Calculated properties

La2Ni3Rh (R-3m, rhombohedral) / r2SCAN meta-GGA / E_form -0.41 eV atom⁻¹
Rh6ThU (Fm-3m, cubic) / DFT (PBE) / net magnetic moment μ 0.00 Bohr magnetons per atom
LuBi(BO3)2 (P-1) / DFT (PBEsol) / net magnetic moment μ 0.00 Bohr magnetons per atom
BaO3V (Cmc21, orthorhombic) / r2SCAN+U+rVV10 (remark: the magnetic order is undecided) / maximum local magnetic moment 0.73 μ_B / saturation magnetization 0.14 T / min(E_non-FM) − E_FM 0.0 meV per magnetic atom
Au4Hg2S3 (Ibam, orthorhombic) / r2SCAN+rVV10 / net magnetic moment μ 0.00 Bohr magnetons per atom
AcAu2 (I4/mmm, tetragonal) / r2SCAN meta-GGA / V/N 26.2 Å³/atom
CsTaCl6 (C2/c) / r2SCAN meta-GGA / ρ_calc 3.63 g/cc / decomposition energy (negative if stable) -84 meV/atom / E_coh 3.88 eV atom⁻¹
BaN2Zr (P4/nmm, tetragonal) / r2SCAN+rVV10 / E_form -1.60 eV atom⁻¹
CrFe2O6V (R3, rhombohedral) / r2SCAN meta-GGA / V/N 9.9 Å³/atom
AlOBr (Pca21) / HSE06 hybrid DFT / theoretical smallest valence-to-conduction band separation at the same k-point 4.39 eV
Br6CoZr (R3, rhombohedral) / r2SCAN+U (remark: the magnetic order is undecided) / net magnetic moment μ 0.00 Bohr magnetons per atom
CuFeO5V (C2/c, monoclinic) / r2SCAN+U / ρ_calc 4.43 g/cc / decomposition energy (negative if stable) 29 meV/atom
AcCoO3 (R-3c), no spin / r2SCAN+U / ρ_calc 9.57 g/cc
Ge2P2S6 (P21/c, monoclinic) / r2SCAN+D4 / E_form -0.28 eV atom⁻¹
Ba3FeO7Ru (I4mm, tetragonal) / r2SCAN+U / theoretical bandgap 0.00 eV
LiTl2 (P63/mcm), no spin / r2SCAN meta-GGA / E_form -0.08 eV atom⁻¹
LuPtSi (Pnma, orthorhombic) / DFT (PBE) / E_form -1.17 eV atom⁻¹
BiNb2Ti (Ama2, orthorhombic) / r2SCAN meta-GGA / ρ_calc 9.69 g/cc / E_coh 5.03 eV atom⁻¹ / N(E_F) 1.19 per eV per atom
Ca3Fe2Si3O12 (Ia-3d) / a Pourbaix diagram (r2SCAN, with tabulated energies of ions and oxides) / log₁₀ S (solubility S in mol kg⁻¹) at pH = 13, E = 1 V -5.0
La2CuO4 (lanthanum copper oxide) (Cmce, orthorhombic) / r2SCAN+rVV10 / V/N 13.4 Å³/atom [expt.: volume 13.63 Å³/atom (diffraction)]
CaSiO(OH)3Cl (P1) / r2SCAN+rVV10 / net magnetic moment μ 0.00 Bohr magnetons per atom
Cr3O8 (P-1) / HSE06 hybrid DFT / V/N 15.7 Å³/atom
BaNaNbO4 (P-3m1, trigonal) / DFT (PBE) / theoretical smallest valence-to-conduction band separation at the same k-point 4.19 eV
Co2H3O9P3Pb (R3m, rhombohedral) / r2SCAN+U / theoretical smallest valence-to-conduction band separation at the same k-point 3.53 eV
MnPRh (Pnma, orthorhombic) / r2SCAN meta-GGA / ρ_calc 7.82 g/cc / E_coh 4.77 eV atom⁻¹ / N(E_F) 0.364 per eV per atom
BiGdTe (I4/mmm, tetragonal) / r2SCAN+rVV10 / V/N 30.0 Å³/atom
Sc2CuHg (Fm-3m) / DFT (PBEsol) / V/N 18.8 Å³/atom
LiN3Zr2 (R-3m, rhombohedral) / r2SCAN meta-GGA / E_form -1.51 eV atom⁻¹
H3Mn3NSe3 (P21/m, monoclinic) / r2SCAN+rVV10 / maximum local magnetic moment 4.08 μ_B / saturation magnetization 0.00 T / min(E_non-FM) − E_FM -314 meV per magnetic atom
AuBr3 (gold tribromide) (P21/c, monoclinic) / r2SCAN+rVV10 / theoretical bandgap 0.82 eV
KCuH4 (I4/mcm) / r2SCAN meta-GGA / theoretical bandgap 3.32 eV
MnO7V2 (P63/m, hexagonal) / r2SCAN+U, quasi-harmonic to first order / orientation-averaged CLTE at room temperature calculated with r²SCAN+U 4.4 10⁻⁶/K / linear expansion coefficient α averaged over 300–1000 K using r2SCAN with a Hubbard U correction 6.0 10⁻⁶/K / thermodynamic Grüneisen parameter at room temperature from r2SCAN with a Hubbard U correction 0.22